[PET-MAD-S 1.6 (machine-learned potential)] Zr4Al2CN (space group P-3m1, No. 164): volume = 17 Å³ per atom
[PBE+U] FeGe2V2O8 (space group P21/c): volume = 12 Å³ per atom
[DFT (PBE)] ordered CdSe0.5Te0.5 (space group P3m1, No. 156), -3% uniaxial strain along [1-100]: calculated smallest direct gap = 0.171 eV
[DFT (PBE)] Li2TaSbO6 (space group R3, No. 146), at 3 GPa: change in volume = -2.075 %
[rev-vdW-DF2] SnPbSeTe (space group Pmn21, No. 31): calculated smallest direct gap = 0.588 eV
[HSE06@PBE] ZrMoO5 (space group Pm, No. 6): calculated band gap = 2.4 eV
[r2SCAN meta-GGA] Rb3Ag3Bi2 (space group P-6m2, No. 187), on the lattice of K3Ag3Bi2: density of states within about 0.2 eV of the Fermi level = 0.091 states/eV per atom
[DFT (PBE)] In3Ga2As5 (space group Cm), -2% biaxial strain in the (100) plane: lattice constant a = 14.12 Å, lattice constant b = 4.162 Å, lattice constant c = 10.20 Å, density = 5.398 g/cm³, mean distance to the nearest neighbour = 2.524 Å, shortest distance from As to its first shell of neighbours = 2.460 Å
[PET-OMAD-S (machine-learned potential)] rhombohedral perovskite CsGeBr3: volume = 34 Å³ per atom
[DFT (PBEsol)] fcc Ag: volume = 17 Å³ per atom [experiment: volume = 16.87 Å³/atom (diffraction)]
[MACE-MPA-0 (machine-learned potential)] Ce2YLuO6 (space group Pm, No. 6) (remark: without LO-TO splitting): top optical phonon = 503 cm⁻¹
[DFT (PBE)] NiMnSb (space group I-4m2) (remark: not the ground state): volume = 17 Å³ per atom [experiment: NiMnSb (F-43m): volume = 17.16 Å³/atom (diffraction)]
[r2SCAN meta-GGA] MnNiP (space group P-62m), +1.6% biaxial strain in the (0001) plane: net moment = 1.1 μB per atom
[DFT (PBEsol)] Ga3PAsSb (space group Cm, No. 8): energy of formation = -0.3 eV per atom
[DFT (PBE)] MnSbS2Br (space group C2/m, No. 12), no spin: volume = 21 Å³ per atom [experiment: MnSbS2Br (C2/m): volume = 23.38 Å³/atom (diffraction)]
[vdW-DF-cx] ordered Sn0.75Si0.25O2 (space group R-3, No. 148), +1% uniaxial strain along [11-20] (remark: doubtful): hole mass (harmonic mean over directions) = 2.139 m_e
[AM05] Li2AgNbO4 (space group P-6m2, No. 187), at 12 GPa: density of states within about 0.2 eV of the Fermi level = 0.183 states/eV per atom
[SevenNet-0 (machine-learned potential)] Hf2Ti3TaN6 (space group Cm, No. 8) (remark: without LO-TO splitting): top optical phonon = 567 cm⁻¹
[DFT (PBEsol)] ordered Al0.25Sc0.5In0.25N (space group I4/mmm, No. 139) (remark: doubtful): hole mass (harmonic mean over directions) = 0.478 m_e
[r2SCAN meta-GGA] LiBGeO4 (space group I-4, No. 82): static permittivity = 6 [experiment: static permittivity = 6.28 (polycrystal, 97% dense, Hakki-Coleman microwave resonator)]
[MACE-MPA-0 (machine-learned potential)] ordered Mg0.25Zn0.75F2 (space group Immm, No. 71): volume = 12 Å³ per atom
[DFT (PBEsol)] TiTaAlC (space group P-6m2, No. 187): energy of formation = -0.7 eV per atom
[DFT (PBE)] 2H-BaMnO3 (space group P63/mmc, No. 194), spins alternating (0001) planes: net moment = 0.0 μB per atom
[DFT-LDA] PtNi3AuZn3 (space group P-4m2, No. 115), -0.8% biaxial strain in the (100) plane (remark: doubtful: the average over energy may be far from the value at the Fermi level itself, and can even change the other way): density of states within about 0.2 eV of the Fermi level = 0.665 states/eV per atom
[DFT (PBE)] TmFeGe (space group Pmc21, No. 26) (remark: 4f levels left out): calculated gap between filled and empty bands at the mesh's k-points, which can be wider than the band gap (0 if under 0.1 eV) = 0.00 eV
[DFT (PBEsol)] In2PAs (space group P-4m2), +4.5% uniaxial strain along [001], other dimensions held: mean distance to the nearest neighbour = 2.615 Å, shortest distance from As to its first shell of neighbours = 2.661 Å, longest distance from As to its first shell of neighbours = 2.661 Å
[DFT (PBE)] spinel LiTi2S4: volume = 19 Å³ per atom
[MACE-MPA-0 (machine-learned potential)] NbSiC2 (space group P3m1, No. 156) (remark: without LO-TO splitting): top optical phonon = 699 cm⁻¹
[DFT (PBEsol)] HfAg3C (space group Pm-3m, No. 221): density of states within about 0.2 eV of the Fermi level = 0.934 states/eV per atom
[GW (G0W0@PBE)] MgCd2ZnS4 (space group P3m1): calculated band gap = 2.6 eV
[DFT (PBE)] SiIn (space group Fm-3m, No. 225) (remark: doubtful: it includes the strain energy of another functional's geometry): energy relative to the I-4m2 structure = 1.28 meV/atom
[PBE+U] BaNiCrF7 (space group C2, No. 5): largest spin moment on one atom = 2.900 μB